S3 Te1 (space group #167) by PBEsol → volume per atom 20 Å³ per atom
Al2 Sr1 (space group #141) by HSE06 → volume per atom 27 Å³ per atom
Cl5 Nb1 Rb2 Se1 (space group #107), under an applied pressure of 6 GPa by PBEsol → volume per atom 23 Å³ per atom
In1 O1 Sc3 (space group #221) by PBEsol → volume per atom 17 Å³ per atom
ordered Sr2Al0.5Ga1.5O5 (space group #42) by r2SCAN+rVV10 → volume per atom 13 Å³ per atom
ordered Hf0.5Ti0.5SeTe (space group #156), +2% (0001) biaxial strain by r2SCAN+rVV10 → volume per atom 27 Å³ per atom
hcp Ar, under an applied pressure of 8 GPa by r2SCAN+D3(BJ) → volume per atom 23 Å³ per atom
ordered Cd0.25Zn0.75S0.75Te0.25 (space group #156), under an applied pressure of 2 GPa by HSE06 → volume per atom 23 Å³ per atom
Nb3 Sc1 Zr2 (space group #189) by r2SCAN+SOC → volume per atom 21 Å³ per atom
wurtzite InP (space group #186) by LDA → volume per atom 25 Å³ per atom [experimental value: InP (F-43m): volume 25.41 Å³/atom (diffraction)]
Zn2PbGeP4 (space group I-4) by HSE06 → volume per atom 22 Å³ per atom
Ag2 Cu3 Ge1 (space group #166) by LDA → volume per atom 13 Å³ per atom
C1 In1 Zr2 (space group #8) by PBEsol → volume per atom 18 Å³ per atom
K1 O1 (space group #12) by HSE06 → volume per atom 20 Å³ per atom [experimental value: K1 O1 (Cmce): volume 19.10 Å³/atom (diffraction)]
Ca3 S4 Te2 Zn3 (space group #156) by PET-OMat-S (machine-learned potential) → volume per atom 28 Å³ per atom
As1 B4 P1 Sb2 (space group #25) by r2SCAN+D3(BJ) → volume per atom 15 Å³ per atom
ordered WAl0.5Ga0.5S4 (space group #8) by optB88-vdW → volume per atom 19 Å³ per atom
Ni3 Si2 Sr1 (space group #191) by r2SCAN → volume per atom 15 Å³ per atom
ordered In0.75Al0.25P0.75Sb0.25 (space group #8) by r2SCAN+D3(BJ) → volume per atom 26 Å³ per atom
AlB2-type MgB2 (space group #191) by PBEsol → volume per atom 9 Å³ per atom [experimental value: volume 9.68 Å³/atom (diffraction)]
Ag1 Au1 Nb1 (space group #194) by rVV10 → volume per atom 18 Å³ per atom
BSi2As (space group I-42d) by optB86b-vdW → volume per atom 16 Å³ per atom
B1 Pt1 Rh2 Sc1 (space group #123) by LDA → volume per atom 14 Å³ per atom
Al3 Co1 Ge2 Nb3 (space group #189) by r2SCAN+rVV10 → volume per atom 15 Å³ per atom